DFT results

[DFT (PBEsol)] europium(II,III) sulfide [I4̄3d, #220]: formation energy = -2.06 eV/atom
[HSE06+D3] xenotime thulium phosphate: formation energy = -3.29 eV/atom; vs experiment: formation enthalpy -1965 kJ/mol, or -3.394 eV/atom (powder, 298.15 K, oxide-melt solution calorimetry)